First-principles data

DFT-PBE run on InCuSSe (R3m) finished: a = 4.023 Å, cell parameter along the c axis = 20.11 Å
DFT-PBEsol run on sodium bismuth sulfide (Fdd2) finished: a = 7.943 Å, lattice parameter b = 11.62 Å, cell parameter along the c axis = 7.945 Å, density = 5.363 g cm⁻³, mean nearest-neighbour (NN) spacing = 2.761 Å, shortest interatomic distance = 2.746 Å
DFT-PBEsol run on AlGaIn2O6 (P-6m2), Cd on the Ga site (Cd_Ga), 1-in-4 replacement finished: a = 3.326 Å, cell parameter along the c axis = 12.03 Å, ⟨d⟩ from the doped site to its 5 NNs = 2.110 Å, relative variation of the volume per atom = 2.434 %
DFT (LDA) run on GaBaO2F (P4/mmm) finished: a = 3.882 Å, cell parameter along the c axis = 4.098 Å, density = 6.938 g cm⁻³, mean nearest-neighbour (NN) spacing = 2.123 Å, mean separation ⟨d⟩ between gallium and its 6 closest neighbors = 1.977 Å
DFT-r2SCAN run on potassium fluoride (Fm-3m) finished: a = 5.316 Å, density = 2.568 g cm⁻³, mean nearest-neighbour (NN) spacing = 2.658 Å, mean separation ⟨d⟩ between potassium and its 6 closest neighbors = 2.658 Å; vs experiment: a = 5.347 Å (298 K), density = 2.49 g/cm³ (B1)
DFT-PBEsol run on Ga2InSe3, atomically thin sheet finished: a = 3.824 Å, lattice parameter b = 19.89 Å, thickness between the outermost atoms = 5.184 Å
DFT-PBE run on AlScCl6 (R-3) finished: a = 6.221 Å, cell parameter along the c axis = 16.65 Å, density = 2.542 g cm⁻³, mean nearest-neighbour (NN) spacing = 2.371 Å, mean separation ⟨d⟩ between chlorine and its 2 closest neighbors = 2.433 Å
DFT-PBEsol run on ordered Sn0.25Si0.25Ge0.5 (P6_3mc), Nb on the Sn site (Nb_Sn), doped with 25% niobium, biaxially strained by +0.8% in the ordered crystal's own (0001) plane finished: a = 4.156 Å, cell parameter along the c axis = 13.46 Å, ⟨d⟩ from the doped site to its 4 NNs = 2.533 Å, relative variation of the volume per atom = -0.272 %
DFT-PBE run on WMoCuAl5 (P4/mmm) finished: a = 3.787 Å, cell parameter along the c axis = 8.247 Å
DFT-PBEsol run on AlLaBaO4 (I4mm) finished: a = 3.831 Å, cell parameter along the c axis = 12.71 Å
DFT-PBE run on magnesium silicon arsenide (Pna2_1) finished: a = 6.921 Å, lattice parameter b = 8.381 Å, cell parameter along the c axis = 6.668 Å, density = 3.472 g cm⁻³, mean nearest-neighbour (NN) spacing = 2.434 Å, shortest interatomic distance = 2.366 Å
DFT-PBEsol run on InGaMgO4 (R3m) finished: a = 3.341 Å, cell parameter along the c axis = 25.28 Å
PBE+D3(BJ) run on Ta2Hf3S6Se4 (P3m1), As on the Se site (As_Se) (site 4 of 4), 1-in-12 replacement finished: a = 3.527 Å, cell parameter along the c axis = 29.43 Å, ⟨d⟩ from the doped site to its 3 NNs = 2.673 Å, relative variation of the volume per atom = -0.654 %
DFT-PBE run on rutile GeO2 (P42/mnm), N substituting for O, 1 in 16 finished: a = 4.501 Å, cell parameter along the c axis = 2.916 Å, ⟨d⟩ from the doped site to its 3 NNs = 1.941 Å, relative variation of the volume per atom = 0.882 %
DFT-PBEsol run on C14 SrMg2 (P63/mmc), Hf substituting for Sr, 1 in 12 finished: a = 6.339 Å, cell parameter along the c axis = 10.16 Å, ⟨d⟩ from the doped site to its 16 NNs = 3.613 Å, relative variation of the volume per atom = -3.242 %
DFT-PBE run on Be2CaGe2 (P4/nmm) finished: a = 4.041 Å, cell parameter along the c axis = 9.891 Å; vs experiment: a = 4.02, c = 9.92 Å (diffraction)